With PBEsol, we obtain for an In_Mg center in magnesium cadmium zinc oxide MgCd3Zn2O6 [Pm] (1 in 4) a substitutional energy of 1.99 eV. Calculations on a Vac_In^0 center (site 5 of 7) in As1 Ga1 In7 Sb7 [P1] (48-atom cell, from the pure elements) with r²SCAN (remark: doubtful: it includes the strain energy of another functional's geometry) yield an E_form of 3.23 eV. Calculations on a H_i^0 center in sodium calcium aluminum antimonide Na3Ca3AlSb4 [P6_3mc] (44-atom cell) with DD-RSH-CAM yield a theoretical widest gap in the density of states around EF of 0.796 eV and a maximum atom-resolved spin moment of 0.064 Bohr magnetons. Calculations on the (100) surface of Ga2Al3N5 [C2/m] (9.8 Å film) with HSEsol yield a theoretical bandgap of 2.96 eV. When Al0.6Ga0.4N (alloy, wurtzite, P63mc) is measured, the band gap is 4.72 eV (film, 295 K, optical transmission).